BAl₂N₃ (space group Imm2, orthorhombic) was studied in r2SCAN meta-GGA, where its volume equals 9 Å³ per atom. the calcium zinc oxide Ca₂Zn₃O₅ (space group R3m, rhombohedral) was studied in rigid-ion Morse (force field), where its volume equals 14 Å³ per atom. the magnesium nickel oxide Mg₂NiO₃ (space group P3̄m1, trigonal) was studied in MACE-MPA-0 (machine-learned potential), where its volume equals 10 Å³ per atom. ordered CuS₀.₂₅Se₀.₂₅Te₀.₅ (space group P3m1, trigonal) ((101̄0) in-plane biaxial strain of +2%) was studied in MACE-MPA-0 (machine-learned potential), where its volume equals 23 Å³ per atom. Within DFT (PBEsol), WGe₅C₆ (space group C222, orthorhombic) (3 GPa) is found to have a volume of 12 Å³ per atom. K₂AuBr₂Cl₂ (space group Cmmm, orthorhombic) ((001) in-plane biaxial strain of -1%) was studied in HSE06 hybrid DFT, where its volume equals 32 Å³ per atom. Within HSE06 hybrid DFT, CaCuO2 (space group P4/mmm) (+1% biaxial strain in the (100) plane) is found to have a volume of 12 Å³ per atom. ZnAlAsS (space group R3m, rhombohedral) was studied in MS-B86bl, where its volume equals 22 Å³ per atom. the tungsten aluminum oxide WAlO₄ (space group Cmmm, orthorhombic) ((010) in-plane biaxial strain of +3.6%) was studied in r2SCAN meta-GGA, where its volume equals 10 Å³ per atom. In the lab, unstrained WAlO4 (C2/m) shows a volume of 9.78 Å³/atom (diffraction). intermetallic ZrTi₂Pd₃Zn₆ (space group Imm2, orthorhombic) was studied in PET-MAD-S 1.6 (machine-learned potential), where its volume equals 15 Å³ per atom. Within r2SCAN+SOC, HfGa2 (space group P6/mmm) is found to have a volume of 17 Å³ per atom. Experimentally, HfGa2 (I41/amd) has a volume of 17.36 Å³/atom (diffraction). Ba3InO4F (space group I4/mcm) was studied in DFT (PBEsol), where its volume equals 18 Å³ per atom.